Ti6Au4InPb in I4/mmm was studied in MACE-MPA-0 (machine-learned potential), where its modulus of rigidity (Hill average) equals 40.09 GPa, its isotropic Young's modulus in the Voigt–Reuss–Hill (VRH) scheme equals 107.3 GPa, its maximum phonon frequency at Γ (simulation cell) equals 209.6 1/cm, its energy of mixing ΔE_mix (reference states: Ti3Au2In and Ti3Au2Pb, both in space group P4/mmm) equals -0.032 meV atom⁻¹, its Poisson's ratio from the Hill-averaged bulk and shear moduli equals 0.338 and its longitudinal wave velocity of the polycrystalline aggregate equals 3.923 km s⁻¹.
Within SG4, Mg2NaInSe4 in Cm is found to have a V/N of 27.1 Å³ per atom.
Rb2PbZnF6 in Fm-3m was studied in vdW-DF, where its m_h* (harmonic average over directions) equals 0.989 mₑ, its elastic tensor component C11 equals 90.41 GPa, its elastic tensor component C12 equals 31.31 GPa and its elastic tensor component C44 equals 0.06 GPa.
Within HSE06, ordered Mg0.25Cd0.75S0.5Se0.5 in R3m (+2% biaxial strain in the (0001) plane, other dimensions held) is found to have a nearest-neighbor distance averaged over all atoms of 2.771 angstrom, a shortest S–neighbor distance in the first coordination shell of 2.696 angstrom and a longest S–neighbour distance in the first coordination sphere of 2.798 angstrom.
Ta5V in Cmmm (+2.25% biaxial strain in the (010) plane) was studied in r²SCAN+SOC, where its DOS near E_F (about ±0.2 eV) equals 1.437 states/eV per atom.
MgPt2Al in P4/mmm was studied in MACE-MPA-0 (machine-learned potential), where its min. optical phonon freq. at Γ (imag. as negative) equals 64.11 1/cm.
Within MACE-MPA-0 (machine-learned potential), CaGa2As2O7 in R32 is found to have a formation energy of -1.97 eV/atom.
PbBrI in R-3m (at 3 GPa) was studied in rVV10, where its min. optical phonon freq. at Γ (imag. as negative) equals 29.38 1/cm.
In the lab, unstrained CdTiO3 (Pnma) shows a band gap of 2.8 eV (powder, diffuse reflectance). Within GW (G0W0 from HSE06), CdTiO3 in R3c (on the lattice of MgTiO3) is found to have a calculated smallest direct gap of 4.516 eV.
Zr2Zn in I4/mmm was studied in RPA@r²SCAN (remark: doubtful: it includes the strain energy of another functional's geometry), where its formation energy equals -0.18 eV/atom.
Within SG4, K3F2Br in Immm (+3% uniaxial strain along [100]) is found to have a calculated smallest direct gap of 4.707 eV.
Nb3TiMo4 in P4/mmm was studied in r²SCAN, where its min. optical phonon freq. at Γ (imag. as negative) equals 52.40 1/cm.
Ga4AlNSb4 in R3m was studied in SevenNet-0 (machine-learned potential), where its V/N equals 26.6 Å³ per atom.
V2Ni3 in I4/mmm was studied in PBEsol (remark: without LO-TO splitting), where its highest Γ-point phonon frequency equals 304 1/cm.
Within PBEsol, Cu2YGaS4 in I-4 is found to have a B_0 of 78 GPa.
MgZnCuInS4 in I-4 (+2.25% shear strain between [001] and [110]) was studied in PBEsol (remark: doubtful), where its static k value equals 9.7.
Within PBEsol, BaMg4O5 in C2/m is found to have a m_e* of 0.38 mₑ.
YScSe2 in Cm was studied in HSE06, where its V/N equals 22.0 Å³ per atom.
MgInGaHfO6 in R3 was studied in AK13, where its m_e* equals 0.45 mₑ.
Within r²SCAN, TiAuIn2 in P4/mmm (-1.2% uniaxial strain along [001]) is found to have a DOS near E_F (about ±0.2 eV) of 0.524 states/eV per atom, an average v_F of 4.517 10⁵ m/s, a ΔE vs. the undeformed cell of 0.818 meV atom⁻¹ and a σ (uniaxial, tension positive) of -1.229 GPa.
Within HSE06, Hf2O in Pnnm is found to have a V/N of 15.3 Å³ per atom.
ScTi3 in Cmcm was studied in HSE06, where its DOS near E_F (about ±0.2 eV) equals 0.521 states/eV per atom.
Within r²SCAN, K2GeBr4 in C2/m (-0.5% biaxial strain in the (001) plane) is found to have a V/N of 31.8 Å³ per atom.
Sc6GaN7 in I4/mmm was studied in HSE06, where its V/N equals 11.1 Å³ per atom.